At the PBEsol level, CuNiCoZr (Pmmm) shows a transverse sound velocity v_t of the polycrystalline aggregate of 3.116 km s⁻¹ and a Debye temperature from elastic wave velocities of 442.6 K.
At the PBEsol level, Cu₃SnO₄ (Pc) shows a density of electronic states g(E) within roughly 0.4 eV on either side of the Fermi level of 0.527 states/eV per atom, a spin polarization near the Fermi level of -27.43 % and a largest local magnetic moment (spin contribution) of 0.323 Bohr magnetons.
According to PBEsol, Co₂AgTi (P4/mmm) (remark: without LO-TO splitting) has a highest optical phonon frequency at Γ of 271 cm^-1.
At the HSE06 level, MoMn₂N (R3m) shows a net magnetic moment μ of 1.27 μB per atom.
According to MGGAC, Sn₃WS₂Se₆ (P3m1) has a theoretical energy gap of 0.00 eV.
At the r2SCAN+D3(BJ) level, Al₂SeS (P6̄m2) (remark: without LO-TO splitting) shows a highest optical phonon frequency at Γ of 488 cm^-1.
At the r2SCAN level, LuCa₂SbO₆ (C2/m) shows a ΔH_f of -2.97 eV/atom.
According to PET-OMat-S (machine-learned potential), W₂LaSiGeC (P4mm) has a ΔH_f of -0.35 eV/atom.
At the PET-OMat-S (machine-learned potential) level, InNb₃O₉ (P6mm) (remark: without LO-TO splitting) shows a highest optical phonon frequency at Γ of 813 cm^-1.
According to LDA, SiH4 (I-43m) has a directional harmonic mean hole mass ⟨1/m_h*⟩⁻¹ of 0.866 m_0.
At the PBEsol+DMFT level, V₂NbTiN₄ (P4/mmm) shows a maximum long-time d-shell magnetic moment in the paramagnetic phase of 1.693 Bohr magnetons and a largest instantaneous d-shell magnetic moment of 2.285 Bohr magnetons.
At the r2SCAN level, HfGeO₄ (hafnium germanate) (I4₁/amd) shows a mean atomic volume of 11.6 Å^3/atom. In the lab, HfGeO4 (I41/a) shows a volume of 10.34 Å³/atom (diffraction).
At the PBEsol level, FeCs₃Se₄ (I4/mmm) (remark: not the ground state; doubtful: two programs disagree under PBEsol) shows a largest local magnetic moment (spin contribution) of 2.743 Bohr magnetons.
At the HSE06 level, Ba2PbScTi2O9 (P-3m1) shows a ΔH_f of -2.79 eV/atom.
At the PBEsol level, HfK₂PoO₆ (Fm3̄m) (remark: doubtful) shows a directional harmonic mean hole mass ⟨1/m_h*⟩⁻¹ of 1.388 m_0.
According to r2SCAN, Nb₂Ta₂SiC₂ (R3m) (R3m ordering, 29% unlike pairs) has a ΔH_f of -0.49 eV/atom.
At the ωB97X level, C₆H₅N₃OS (P2₁) shows a theoretical direct band gap of 8.346 eV.
According to PBEsol, Pt2Ni3Pb4 (P3m1) has a mean atomic volume of 18.7 Å^3/atom.
According to PBEsol, CdHgS₂ (R3m) (in the HgZnS₂ lattice) (remark: without LO-TO splitting) has a highest optical phonon frequency at Γ of 354 cm^-1.
At the WC level, Cd3MgS2Se2 (Cmmm) shows a theoretical energy gap of 0.00 eV.
According to SevenNet-0 (machine-learned potential), Sn2GeSi5 (Cmm2) has a ΔH_f of 0.09 eV/atom.
According to HISS, HfMo5 (Cmmm) (on the lattice of TiMo5) has a theoretical energy gap of 0.00 eV.
At the r2SCAN level, AlAg₂ (Cmcm) shows a bulk modulus of 108 GPa.
According to r2SCAN+rVV10, C₂H₈N₆NiS₂ (P2₁/c) (remark: doubtful) has a directional harmonic mean hole mass ⟨1/m_h*⟩⁻¹ of 4.524 m_0.
At the OFR2 level, AuYOS (Cmme) (under biaxial strain of +2% in the (001) plane) shows a mean atomic volume of 17.5 Å^3/atom.
At the SCAN level, SnKAs (P6₃mc) shows a mean atomic volume of 31.5 Å^3/atom. In the lab, it shows a volume of 31.21 Å³/atom (diffraction).
At the LDA level, PbZnTa₄C₂ (P6̄m2) (remark: doubtful: it includes the strain energy of another functional's geometry) shows a ΔH_f of -0.32 eV/atom.
According to LDA, Bi₃In₃Pd (I4mm) (remark: doubtful: it includes the strain energy of another functional's geometry) has a ΔH_f of -0.05 eV/atom.
At the r2SCAN level, Co₁₂Mo₂WTa (P6̄m2) shows a net magnetic moment μ of 0.36 μB per atom.
According to PBEsol, ScCu2TaO6 (R3) (remark: doubtful) has a frequency of the lowest Γ-point optical mode (negative values denote imaginary frequencies) of 100.6 cm^-1.
At the r2SCAN level, Ca₂PbO₄ (calcium plumbate) (I4/mmm) shows a CBM effective mass of 0.43 m_0.
At the PET-OMat-S (machine-learned potential) level, Zn₃STe₂ (Imm2) shows a bulk modulus of 48 GPa.